Calculations on TaNO in I4₁md, #109 (-0.75% biaxial strain in the (001) plane) with LDA yield a calculated energy gap of 1.47 eV. Measurements on unstrained TaNO (P21/c) find a band gap of 2.5 eV.
Calculations on Pd₂LaMgLi in I4̄m2, #119 with HSE06 yield a calculated energy gap of 0.00 eV.
Calculations on In₃AlGa₂P₅Bi in Cm, #8 with PBEsol yield a formation energy from the elements of -0.21 eV/atom.
Calculations on Al₂GaN₃ in Imm2, #44 (at 20 GPa) with WC yield a calculated smallest valence-to-conduction band gap at the same k-point of 3.375 eV. In experiments on Al2GaN3 (alloy, P63mc), the band gap is 4.87 eV (film, optical transmittance and reflectance).
Calculations on WNbS₃Se in P3m1, #156 with rVV10 yield a c33 of 59.22 GPa, a c44 of 9.43 GPa and a ν_H of 0.276.
With r2SCAN+rVV10, we obtain for 1T-TaSe₂ (-2% uniaxial strain along [1-100]) a calculated energy gap of 0.00 eV. Experiment gives unstrained TaSe2 (phase not stated) a band gap of 0 eV (a metal, no gap).
Calculations on InAgRb₂I₄ in P2/m, #10 with PET-MAD-S 1.6 (machine-learned potential) yield a lowest zone-centre optic mode frequency (negative when imaginary) of -32.35 1/cm.
With r2SCAN, we obtain for Cd₂MgSeTe₂ in Cm, #8 (at 8 GPa) a distance from Mg to its farthest first-shell neighbor of 2.661 angstrom and a ΔV/V of -12.84 %.